DFT results

Pb3HfNb2O9 (Cmmm), -1% biaxial strain in the (001) plane
functional: r2SCAN
cell parameter a: 5.721 Å
unit-cell edge length b: 17.11 Å
length of lattice vector c: 4.106 Å
crystallographic density D_x: 9.337 g cm⁻³
mean NN distance: 2.181 Å
shortest Nb nearest-neighbour distance: 1.990 Å

orthorhombic KTiOSe (#25), -1.5% biaxial strain in the (100) plane
functional: PBEsol
cell parameter a: 3.517 Å
unit-cell edge length b: 4.183 Å
length of lattice vector c: 6.140 Å
crystallographic density D_x: 3.344 g cm⁻³
mean NN distance: 2.223 Å
shortest O nearest-neighbour distance: 1.914 Å

monoclinic LiYCrO4 (#14)
functional: PBE+U
cell parameter a: 5.708 Å
unit-cell edge length b: 6.173 Å
length of lattice vector c: 11.25 Å
conventional-cell β: 113.5 degrees

erniggliite (Tl2As2SnS6)
functional: PBE
cell parameter a: 6.765 Å
length of lattice vector c: 7.501 Å
crystallographic density D_x: 4.858 g cm⁻³
mean NN distance: 2.480 Å
expt.: a = 6.706 Å (single crystal, 293 K, single-crystal X-ray diffraction), density = 5.24 g/cm³ (erniggliite, X-ray density)

monoclinic AgSbCl4 (#12)
functional: PBE+D3(BJ)
cell parameter a: 11.83 Å
unit-cell edge length b: 3.943 Å
length of lattice vector c: 6.990 Å
crystallographic density D_x: 3.834 g cm⁻³
mean NN distance: 2.672 Å
conventional-cell β: 99.36 degrees

Ge3Si3N8 (P-6), +1% biaxial strain in the (0001) plane
functional: PBE
cell parameter a: 7.965 Å
length of lattice vector c: 3.003 Å
crystallographic density D_x: 4.169 g cm⁻³
mean NN distance: 1.784 Å
shortest N nearest-neighbour distance: 1.754 Å
maximum first-shell bond length around nitrogen: 1.883 Å

MnTiO3 (R3c)
functional: r2SCAN
cell parameter a: 5.176 Å
length of lattice vector c: 13.80 Å
crystallographic density D_x: 4.691 g cm⁻³
mean NN distance: 1.916 Å
shortest Ti nearest-neighbour distance: 1.871 Å
maximum first-shell bond length around titanium: 1.871 Å
expt.: a = 5.205, c = 13.699 Å (II, 298 K), density = 4.68 g/cm³ (LiNbO3 structure (MnTiO3-II))

CoAgAl (P3m1), +1.6% biaxial strain in the (0001) plane
functional: PBE
cell parameter a: 2.850 Å
length of lattice vector c: 6.314 Å
crystallographic density D_x: 7.245 g cm⁻³
mean NN distance: 2.543 Å
shortest Ag nearest-neighbour distance: 2.768 Å
maximum first-shell bond length around silver: 2.850 Å

trigonal Ni2In3 (#164)
functional: PBEsol
cell parameter a: 4.352 Å
length of lattice vector c: 5.285 Å
crystallographic density D_x: 8.849 g cm⁻³
mean NN distance: 2.617 Å
expt.: a = 4.387, c = 5.295 Å (δ', D5_13)

tetragonal PdCoGaAl (#99), at 2 GPa
functional: PBEsol
cell parameter a: 2.869 Å
length of lattice vector c: 6.148 Å
crystallographic density D_x: 8.600 g cm⁻³
mean NN distance: 2.497 Å
shortest Ga nearest-neighbour distance: 2.453 Å
maximum first-shell bond length around gallium: 2.869 Å

hexagonal AlBN2 (#187), at 6 GPa
functional: rVV10
cell parameter a: 2.858 Å
length of lattice vector c: 6.221 Å
crystallographic density D_x: 2.484 g cm⁻³
mean NN distance: 1.650 Å
shortest Al nearest-neighbour distance: 1.650 Å
maximum first-shell bond length around aluminum: 1.650 Å

hexagonal In2GaAlO6 (#187)
functional: PBEsol
cell parameter a: 3.292 Å
length of lattice vector c: 11.97 Å
crystallographic density D_x: 6.243 g cm⁻³
mean NN distance: 1.963 Å

monoclinic SrZrZn4Sb4 (#10)
functional: PBEsol
cell parameter a: 6.903 Å
unit-cell edge length b: 4.499 Å
length of lattice vector c: 7.781 Å
crystallographic density D_x: 6.374 g cm⁻³
mean NN distance: 2.735 Å
conventional-cell β: 90.81 degrees

rhombohedral B2AlGaO6 (#148), at 15 GPa
functional: PBE
cell parameter a: 4.493 Å
length of lattice vector c: 13.67 Å
crystallographic density D_x: 4.467 g cm⁻³
mean NN distance: 1.486 Å
⟨d⟩ from the B site to its 3 NNs: 1.374 Å

tetragonal InAl2 (#139), at 8 GPa
functional: PBEsol
cell parameter a: 2.937 Å
length of lattice vector c: 12.18 Å
crystallographic density D_x: 5.335 g cm⁻³
mean NN distance: 2.798 Å
shortest In nearest-neighbour distance: 2.937 Å
maximum first-shell bond length around indium: 2.997 Å

HfSnSe2S2, 2D sheet, -0.8% uniaxial strain in its plane, at right angles to a shortest lattice vector
functional: PBE
cell parameter a: 3.725 Å
unit-cell edge length b: 6.556 Å
mean NN distance: 2.587 Å
thickness between the outermost atoms: 3.100 Å
shortest Hf nearest-neighbour distance: 2.503 Å
maximum first-shell bond length around hafnium: 2.768 Å

CuAsBr4 (C2/m)
functional: PBE+D3(BJ)
cell parameter a: 12.44 Å
unit-cell edge length b: 3.762 Å
length of lattice vector c: 6.719 Å
crystallographic density D_x: 4.876 g cm⁻³
mean NN distance: 2.636 Å
conventional-cell β: 97.32 degrees

orthorhombic lead dibromide (PbBr2) (#64), -1% biaxial strain in the (001) plane
functional: rev-vdW-DF2
cell parameter a: 4.415 Å
unit-cell edge length b: 7.446 Å
length of lattice vector c: 13.07 Å
crystallographic density D_x: 5.671 g cm⁻³
mean NN distance: 3.045 Å
shortest Br nearest-neighbour distance: 3.045 Å
expt.: unstrained PbBr2 (Pnma): density = 6.66 g/cm³ (298 K)

Hf2ZrS6, sheet
functional: PBEsol
cell parameter a: 3.610 Å
unit-cell edge length b: 18.75 Å
mean NN distance: 2.533 Å
thickness between the outermost atoms: 2.902 Å

Sb4S3Te3 (Immm)
functional: LDA
cell parameter a: 3.802 Å
unit-cell edge length b: 5.928 Å
length of lattice vector c: 22.72 Å
crystallographic density D_x: 6.263 g cm⁻³
mean NN distance: 2.820 Å

ScInN2 (R-3m), -2.4% biaxial strain in the (0001) plane
functional: PBEsol
cell parameter a: 3.174 Å
length of lattice vector c: 15.79 Å
crystallographic density D_x: 6.794 g cm⁻³
mean NN distance: 2.237 Å
shortest N nearest-neighbour distance: 2.218 Å
maximum first-shell bond length around nitrogen: 2.295 Å

rhombohedral ordered Ge0.5Si1.5C3 (#160), at 2 GPa
functional: rev-vdW-DF2
cell parameter a: 2.804 Å
length of lattice vector c: 44.07 Å
crystallographic density D_x: 3.799 g cm⁻³
mean NN distance: 1.740 Å
shortest Si nearest-neighbour distance: 1.814 Å
maximum first-shell bond length around silicon: 2.378 Å

tetragonal HoMnGa3 (#123)
functional: PBE
cell parameter a: 6.408 Å
length of lattice vector c: 6.483 Å

orthorhombic AuCuIn8 (#21), -4.5% biaxial strain in the (001) plane
functional: PBEsol
cell parameter a: 5.913 Å
unit-cell edge length b: 11.39 Å
length of lattice vector c: 6.694 Å
crystallographic density D_x: 8.682 g cm⁻³
mean NN distance: 2.714 Å
shortest Cu nearest-neighbour distance: 2.669 Å